DFT results

- Ag₂TaNbO₆ (R3): DFT-PBEsol mh* (harmonic average over directions) 1.780 m0
- GeSb₂S₂Te₂ (I-4m2): DFT-PBE a-axis lattice constant 5.904 Å, c-axis length 10.92 Å, D_calc 5.546 g/cc, nearest-neighbor distance averaged over all atoms 2.824 Å
- B20 ruthenium monosilicide: PET-MAD-S 1.6 (machine-learned potential) lowest q = 0 optical phonon frequency ν_opt (minus sign if imaginary) 137.3 cm-1
- B₂NP (P3m1): DFT-PBE formation enthalpy -0.2 eV atom⁻¹
- Y₂Sc₃In₂N₇ (R3m), under biaxial strain of +0.5% in the (0001) plane: PET-OMat-S+D3(BJ) (machine-learned potential) strain energy per atom 0.790 meV/atom, ⟨σ∥⟩ (tension positive) 2.002 GPa
- Ba3HfTi2O9 (Amm2): DFT-PBE me* 0.87 m0
- SrMn₂As₂ (P-3m1), ferromagnetic (11-20) planes stacked antiferromagnetically: DFT-PBEsol atomic volume 21 Å^3/atom
- RuGe₂ (Cmce), under biaxial strain of -2% in the (001) plane: DFT-PBEsol atomic volume 16 Å^3/atom
- MgMnBr₄, 2D slab: HSE03 ionization potential (IP) 7.1 eV
- ZrTiSi4 (F222), +3.38% shear strain between [010] and [100]: AM05 DOS near EF (about ±0.2 eV) 0.356 states/eV per atom, strain energy per atom 5.853 meV/atom, stress in shear 3.620 GPa
- MnCo6Pt (P4/mmm): DFT-PBEsol (remark: doubtful) atomic volume 11 Å^3/atom
- trigonal tellurium (P3₁21): PET-OMat-S+D3(BJ) (machine-learned potential) elastic stiffness coefficient c44 36.41 GPa, Hill-averaged Poisson ratio 0.336, longitudinal wave velocity of the polycrystalline aggregate 2.788 km/s, transverse elastic wave velocity in the polycrystal 1.385 km/s, Debye temperature ΘD from the average sound velocity 144.7 K [experiment: C44 31.4 GPa (trigonal, adiabatic), Poisson's ratio 0.33 (hexagonal), longitudinal speed of sound 2610 m/s (hexagonal, 293 K), transverse speed of sound 1.41 km/s (polycrystal, 98% dense, ultrasonic pulse-echo), Debye temperature 153 K (low temperature limit)]
- CrTiCN (Cm): DFT-r2SCAN computed energy gap 0.0 eV
- W₄SSe₇ (P3m1), uniaxial strain ∥ [11-20]: -1%: DFT (LDA) computed energy gap 0.7 eV
- rhombohedral BiAlO3 (R3c): DFT-PBE mh* (harmonic average over directions) 1.569 m0
- In2AlP2As (Cm), +2% uniaxial strain along [010]: DFT-PBEsol atomic volume 25 Å^3/atom
- AlMn (Pm-3m): DFT-PBEsol density of states at the Fermi level 1.075 states/eV per atom, ⟨vF⟩ 2.651 10⁵ m/s, spin polarization ratio near the Fermi energy -85.19 %, highest spin magnetic moment among all atomic sites 1.849 Bohr magnetons [experiment: AlMn (τ, P4/mmm): ordered moment 1.94 μB (for Mn)]
- WCrO₆ (P4mm): PET-OMat-S (machine-learned potential) (remark: doubtful: it relaxed to a cell whose proportions differ from the given one's by over 8%) lowest q = 0 optical phonon frequency ν_opt (minus sign if imaginary) -170.0 cm-1
- rock-salt germanium telluride: DFT-r2SCAN atomic volume 26 Å^3/atom [experiment: volume 26.81 Å³/atom (diffraction)]
- Sc₂InGa₂N₅ (R-3m), under biaxial strain of +2.25% in the (0001) plane: PET-MAD-S 1.6 (machine-learned potential) atomic volume 11 Å^3/atom
- WSSe (P-3m1), under biaxial strain of +2.4% in the (0001) plane: GFN1-xTB (tight binding) atomic volume 19 Å^3/atom
- smithsonite (zinc carbonate), pressure: 5 GPa: optB88-vdW me* 0.71 m0
- alpha-molybdenum disilicide (I4/mmm), under biaxial strain of -0.75% in the (110) plane: DFT-PBE εzz (z normal to the (110) plane) 0.261 %
- TaNb₂Ru₃ (P4/mmm), under biaxial strain of -1.2% in the (100) plane: SevenNet-0 (machine-learned potential) strain energy per atom 0.221 meV/atom, ⟨σ∥⟩ (tension positive) -0.061 GPa